Relaxed structures from a DFT study of Ba on Si's site in SiC (F-43m)

They can include metastable forms and reference structures, such as a clean host or a free molecule. Learned potentials proposed many of the starting structures, and made any amorphous part.

A periodic cell (BaC36Si35, charge +4), relaxed in HSE06 with forces of up to 0.15 eV/Å left:
72
Lattice="0 -4.3567 8.7134 8.7134 0 4.3567 -4.3567 8.7134 0" pbc="T T T"
C -1.113 3.293 1.104
C 0.89 0.96 1.435
C -0.51 0.134 1.989
Si -0.05 6.51 2.126
Si -2.207 4.391 2.19
Si 2.225 -0.029 2.3
Si 0.01 2.325 2.256
C 3.266 5.455 3.209
C 1.076 7.651 3.241
C -0.939 1.012 3.27
C 3.307 1.106 3.291
C 1.141 3.314 3.292
C -1.076 5.431 3.275
C 1.238 -1.113 3.45
Si 1.841 6.221 4.051
Ba 3.981 8.21 4.065
Si -0.015 4.307 4.327
Si 4.338 0.007 4.377
Si 2.212 2.185 4.376
Si 6.459 2.28 4.357
Si 4.328 4.404 4.375
Si -2.097 6.489 4.447
Si 0.113 -0.019 4.469
C 5.399 1.147 5.423
C -1.04 3.182 5.361
C 3.31 -1.098 5.489
C 1.155 1.094 5.491
C 3.265 3.303 5.45
C -3.262 5.4 5.462
C 1.063 5.423 5.455
C 5.396 5.55 5.454
Si -2.115 4.302 6.432
Si 0.008 -2.152 6.474
Si 0.039 2.156 6.535
Si 4.31 2.206 6.541
Si 2.197 4.367 6.539
Si -0.01 6.526 6.54
Si 2.204 -0.024 6.564
Si 6.381 0.147 6.564
Si 4.485 6.633 6.744
C -2.941 2.895 7.278
C 1.074 -1.147 7.629
C 5.474 -1.107 7.564
C -1.035 1.032 7.604
C 3.265 1.079 7.633
C 1.091 3.282 7.615
C 5.448 3.254 7.607
C -1.131 5.393 7.595
C 3.28 5.489 7.608
Si 2.091 -2.284 8.683
Si 6.549 -2.153 8.691
Si 4.32 -0.074 8.655
Si 0.012 -0.035 8.701
Si -2.088 2.103 8.707
Si 6.524 2.136 8.665
Si 2.162 2.173 8.691
Si -0.03 4.349 8.675
Si 4.368 4.357 8.7
C 5.374 -3.22 9.712
C 5.468 0.969 9.682
C 3.21 -1.17 9.765
C 7.634 -1.074 9.77
C 1.079 1.081 9.784
C -1.109 3.283 9.797
C 3.265 3.271 9.785
Si 4.385 2.039 10.69
Si 2.057 4.389 10.728
Si 2.164 -0.042 10.816
Si 4.343 -2.164 10.89
Si 6.551 -0.015 10.875
C 7.313 -2.988 11.706
C 5.391 -1.007 11.97

A periodic cell (BaC36Si35), relaxed in HSE06:
72
Lattice="0 -4.3567 8.7134 8.7134 0 4.3567 -4.3567 8.7134 0" pbc="T T T"
C -1.071 3.254 1.072
C 1.309 1.269 1.287
Si 2.23 0.022 2.2
Si 0.064 2.216 2.201
Si -2.163 4.348 2.173
Si 0.001 6.526 2.167
C -1.068 1.095 3.227
C 1.105 -1.097 3.26
C 3.32 1.087 3.312
C 1.109 3.31 3.299
C -1.079 5.438 3.262
C 3.262 5.465 3.278
C 1.102 7.627 3.277
Si 0.017 0.024 4.311
Ba 8.419 0.024 4.334
Si -2.163 2.17 4.336
Si 6.453 2.288 4.339
Si 4.375 0 4.374
Si 2.196 2.183 4.358
Si -0.003 4.337 4.353
Si 4.331 4.389 4.366
Si 2.095 6.439 4.369
Si -2.164 6.525 4.352
C 3.276 -1.099 5.442
C 1.104 1.08 5.429
C 5.478 1.084 5.444
C -1.06 3.24 5.399
C -3.264 5.429 5.441
C 5.454 5.439 5.449
C 3.273 3.271 5.454
C 1.036 5.393 5.475
C 2.977 7.273 5.793
Si 0.016 -2.09 6.423
Si 2.187 -0.007 6.525
Si 0.005 2.154 6.52
Si 4.361 2.183 6.538
Si -2.152 4.298 6.504
Si -0.031 6.511 6.544
Si 6.467 -0.007 6.627
Si 2.166 4.328 6.555
Si 4.383 6.436 6.63
C -3.066 3.054 7.44
C 1.105 -1.118 7.611
C 5.382 -1.113 7.646
C -1.042 1.032 7.614
C 3.266 1.089 7.612
C 1.077 3.243 7.626
C 5.456 3.262 7.62
C -1.118 5.424 7.608
C 3.256 5.377 7.685
Si 2.216 -2.168 8.738
Si 6.512 -2.184 8.702
Si 0.027 -0.026 8.697
Si 4.342 0.002 8.711
Si -2.138 2.138 8.679
Si 2.176 2.165 8.712
Si -0.043 4.338 8.679
Si 4.361 4.318 8.741
C 5.368 -3.26 9.745
C 7.614 -1.035 9.718
C 5.452 1.063 9.737
C 3.284 -1.043 9.798
C 1.094 1.077 9.8
C 3.267 3.248 9.824
C -1.085 3.253 9.799
Si 2.084 4.357 10.786
Si 4.331 -2.159 10.885
Si 2.187 0.008 10.896
Si 6.536 0.02 10.86
Si 4.405 2.132 10.863
C 7.294 -2.906 11.603
C 5.388 -1.018 11.958

A periodic cell (BaC36Si35, charge +4), relaxed in DD-RSH-CAM with forces of up to 0.23 eV/Å left:
72
Lattice="0 -4.3567 8.7134 8.7134 0 4.3567 -4.3567 8.7134 0" pbc="T T T"
C -1.114 3.292 1.105
C 0.891 0.959 1.444
C -0.509 0.146 1.986
Si -0.052 6.506 2.13
Si -2.209 4.389 2.19
Si 2.225 -0.032 2.304
Si 0.009 2.325 2.257
C 3.267 5.456 3.211
C 1.076 7.652 3.242
C -0.94 1.014 3.274
C 3.31 1.104 3.29
C 1.143 3.312 3.293
C -1.08 5.428 3.277
C 1.234 -1.116 3.448
Si 1.845 6.226 4.056
Ba 3.982 8.22 4.065
Si -0.012 4.309 4.324
Si 4.339 0.005 4.379
Si 2.213 2.182 4.375
Si 6.457 2.281 4.358
Si 4.328 4.403 4.375
Si -2.099 6.488 4.448
Si 0.111 -0.02 4.468
C 5.397 1.148 5.422
C -1.036 3.183 5.358
C 3.265 3.3 5.448
C 3.308 -1.099 5.488
C 1.156 1.091 5.49
C -3.264 5.397 5.466
C 1.064 5.422 5.457
C 5.396 5.547 5.452
Si -2.11 4.301 6.43
Si 0.009 -2.148 6.471
Si 0.04 2.153 6.533
Si 4.311 2.206 6.542
Si 2.197 4.363 6.537
Si -0.008 6.527 6.538
Si 2.204 -0.025 6.563
Si 6.383 0.148 6.561
Si 4.484 6.623 6.744
C -2.93 2.889 7.27
C 1.073 -1.147 7.629
C 5.475 -1.108 7.563
C -1.033 1.031 7.605
C 3.264 1.079 7.633
C 1.088 3.282 7.615
C 5.448 3.253 7.609
C -1.131 5.394 7.595
C 3.276 5.484 7.609
Si 2.094 -2.279 8.683
Si 6.548 -2.153 8.69
Si 4.323 -0.072 8.654
Si 0.012 -0.036 8.702
Si -2.087 2.1 8.707
Si 6.525 2.136 8.666
Si 2.161 2.172 8.69
Si -0.031 4.35 8.676
Si 4.369 4.357 8.701
C 5.375 -3.222 9.711
C 5.465 0.971 9.683
C 3.212 -1.166 9.768
C 7.632 -1.072 9.769
C 1.077 1.083 9.784
C -1.11 3.283 9.798
C 3.262 3.271 9.784
Si 4.384 2.041 10.694
Si 2.057 4.389 10.732
Si 2.159 -0.04 10.816
Si 4.344 -2.164 10.889
Si 6.551 -0.013 10.874
C 7.307 -2.976 11.698
C 5.391 -1.006 11.968
